{"formula": "BeCdSSe", "sg": "P3m1", "case": "neutral Be vacancy, 36-atom cell", "xc": "mBJ", "calculated maximum gap around the Fermi energy [eV]": 2.380, "calculated E_LUMO − E_HOMO [eV]": 0.000}
{"formula": "ilmenite-type MgGeO3", "sg": "R-3", "xc": "DFT-HSE06", "calculated maximum gap around the Fermi energy [eV]": 5.951, "calculated E_LUMO − E_HOMO [eV]": 5.951, "measured": "MgGeO3 (Pbca): optical gap = 5.68 eV (polycrystal, 295 K, diffuse reflectance)"}
{"formula": "KNaSn2Cl6", "sg": "R3", "xc": "DFT (LDA)", "calculated maximum gap around the Fermi energy [eV]": 2.461, "calculated E_LUMO − E_HOMO [eV]": 2.461}
{"formula": "La3Y2LuO9", "sg": "P3m1", "case": "neutral Vac_O defect (next to 4 La), 45-atom cell", "xc": "DFT-HSE06", "calculated maximum gap around the Fermi energy [eV]": 3.712, "calculated E_LUMO − E_HOMO [eV]": 1.068}
{"formula": "Cd3S2Se", "sg": "Fdd2", "case": "Cl_Se defect, 1 in 4", "xc": "DFT-HSE06", "calculated maximum gap around the Fermi energy [eV]": 1.565, "calculated E_LUMO − E_HOMO [eV]": 0.000}
{"formula": "Li3TaSSe3", "sg": "R3m", "case": "As_Se defect, 1 in 12", "xc": "r2SCAN+D3(BJ)", "calculated maximum gap around the Fermi energy [eV]": 1.672, "calculated E_LUMO − E_HOMO [eV]": 0.667}
{"formula": "Li2TlSbBr6", "sg": "R-3", "case": "Te_Br defect, 1 in 18", "xc": "DFT-r2SCAN", "calculated maximum gap around the Fermi energy [eV]": 1.964, "calculated E_LUMO − E_HOMO [eV]": 0.504}
{"formula": "Hg2PCl2", "sg": "C2/m", "case": "Al_Hg defect (next to 1 Cl and 1 P), 1 in 12", "xc": "DFT-r2SCAN", "calculated maximum gap around the Fermi energy [eV]": 2.110, "calculated E_LUMO − E_HOMO [eV]": 0.000}
{"formula": "hafnium trisulfide", "sg": "P21/m", "case": "Pb_S defect (site 2 of 3), 1 in 24", "xc": "DFT-HSE06", "remark": "doubtful", "calculated maximum gap around the Fermi energy [eV]": 0.579, "measured": "undoped HfS3 (ZrSe3 type, P21/m): optical gap = 2.8 eV (optical absorption)"}
{"formula": "LiBaSb", "sg": "P63/mmc", "xc": "DD-r2SCANH", "calculated maximum gap around the Fermi energy [eV]": 1.538, "calculated E_LUMO − E_HOMO [eV]": 1.538}
{"formula": "2H-WSe2", "sg": "P63/mmc", "xc": "HSE06+D3(BJ)", "calculated maximum gap around the Fermi energy [eV]": 1.464, "calculated E_LUMO − E_HOMO [eV]": 1.464, "measured": "band gap = 1.22 eV (indirect)"}
{"formula": "Li2TaBiO6", "sg": "R3", "case": "Hf substituting for Ta, 1 in 7", "xc": "DFT (LDA)", "calculated maximum gap around the Fermi energy [eV]": 1.770, "calculated E_LUMO − E_HOMO [eV]": 0.000}